Calculated properties

crystal & space group & system & method & remark & result & observed \\
\hline
YRuO$_3$ & No. 62 & - & SevenNet-0 (machine-learned potential) & - & lowest zone-center optical phonon frequency (negative if imaginary) 61.82 cm⁻¹ & - \\
Au$_4$Sn$_2$BiSb & No. 3 & - & r2SCAN meta-GGA & doubtful: it includes the strain energy of another functional's geometry & formation energy per atom -0.04 eV per atom & - \\
SrMg2Ir4Si4 & I-42m & at 2.5 GPa & r2SCAN meta-GGA & - & DOS near E$_F$ (about ±0.4 eV) 0.365 states/eV per atom & - \\
BaCu2Se2 & Pnma & +3% biaxial strain in the (001) plane & evGW@r2SCAN & - & calculated E$_g$^dir 1.305 eV; median photon energy hν for optical transitions 4.713 eV & unstrained BaCu2Se2 (Pnma): band gap 1.63 eV (diffuse reflectance) \\
ZrPd4Au4 & I4/mmm & - & PET-OMat-S (machine-learned potential) & - & elastic modulus C$_{44}$ 57.77 GPa; isotropic Poisson ratio (VRH) 0.355; longitudinal sound velocity v$_l$ (polycrystalline) 3.836 km s⁻¹; polycrystalline transverse sound velocity 1.817 km s⁻¹; elastic Debye temperature θ$_D$ 236.9 K & - \\
infinite-layer YNiO2 & P4/mmm & - & DFT (PBEsol) & - & calculated density 6.674 g/cm³; mean nearest-neighbour distance 2.037 Å; lattice parameter a 3.799 Å; lattice parameter c 3.096 Å; mean distance between the yttrium site and the 8 closest atoms 2.450 Å & - \\
TiFeIrZn & No. 216 & ↑↑↓↓ & MGGAC & - & DOS near E$_F$ (about ±0.4 eV) 0.751 states/eV per atom; highest spin moment of any atom 2.631 Bohr magnetons & - \\
MgVF$_6$ & No. 225 & - & DFT-LDA & - & DOS near E$_F$ (about ±0.2 eV) 0.883 states/eV per atom; electron spin polarization in an energy window around E$_F$ 100 %; highest spin moment of any atom 0.766 Bohr magnetons & - \\
Tl$_2$Te & No. 164 & under biaxial strain of +4.5% in the (0001) plane & HSE06 hybrid DFT & doubtful: two programs disagree under PBEsol & lattice parameter a 5.030 Å & - \\
Pb$_7$S$_5$Se$_2$ & No. 12 & - & PBE0 & - & calculated E$_g$^dir 1.412 eV & - \\
WCo$_8$ & No. 139 & - & HSE06 hybrid DFT & - & net magnetic moment μ 1.67 μB per atom & - \\
Cu$_3$Fe$_2$Co & No. 6 & P = 6 GPa & DFT (PBEsol) & - & DOS near E$_F$ (about ±0.2 eV) 0.880 states/eV per atom; electron spin polarization in an energy window around E$_F$ -51.31 %; highest spin moment of any atom 2.329 Bohr magnetons & - \\
Mn$_3$Co$_4$Ni$_5$ & No. 25 & - & DFT-LDA & doubtful: it includes the strain energy of another functional's geometry & formation energy per atom 0.01 eV per atom & - \\
InSeCl$_7$ & No. 1 & P = 1 GPa & HSE06+D3 & - & calculated E$_{gap}$ 4.24 eV & - \\
Ni8In & I4/mmm & spins ferromagnetic & MS-B86bl & - & DOS near E$_F$ (about ±0.4 eV) 1.113 states/eV per atom; electron spin polarization in an energy window around E$_F$ -60.98 %; highest spin moment of any atom 0.600 Bohr magnetons & - \\
Sr$_2$TeI$_2$ & No. 164 & - & DD-r2SCANH & - & calculated E$_g$^dir 4.906 eV; median photon energy hν for optical transitions 7.900 eV & - \\
FeCo$_2$Ni & No. 119 & +1.6% equibiaxial strain in (001), other strain components zero & DFT-LDA & - & net magnetic moment μ 1.55 μB per atom & - \\
VNbCN & No. 12 & - & DFT-LDA & doubtful: it includes the strain energy of another functional's geometry & formation energy per atom -1.11 eV per atom & - \\
Hf$_3$Ti$_2$In$_3$ & No. 71 & - & DFT (PBEsol) & without LO-TO splitting & highest Γ-point phonon frequency 240 cm⁻¹ & - \\
Cu4Al & I4/m & - & MS-PBEl & - & V/N 11.9 Å^3/atom & - \\
LuGaB$_2$O$_6$ & No. 148 & - & r2SCAN meta-GGA & - & lattice parameter a 4.739 Å; lattice parameter c 15.29 Å; calculated density 6.069 g/cm³; mean nearest-neighbour distance 1.527 Å; shortest O–neighbor distance in the first coordination shell 1.379 Å; longest O bond length in the first coordination shell 1.379 Å & - \\
Ta$_2$TiGe$_3$C$_6$ & No. 156 & - & SCAN & - & DOS near E$_F$ (about ±0.4 eV) 0.283 states/eV per atom & - \\
SiTe$_2$ & No. 14 & - & DFT (PBEsol) & doubtful: it relaxed to a cell whose proportions differ from the given one's by over 8% & V/N 31.5 Å^3/atom & - \\
Sr$_2$LuBiO$_6$ & No. 12 & under biaxial strain of +1.6% in the (010) plane & PET-OMat-S (machine-learned potential) & - & strain energy 5.939 meV atom⁻¹; direction-averaged in-plane stress σ$_{ip}$ (positive for tension) 3.851 GPa & - \\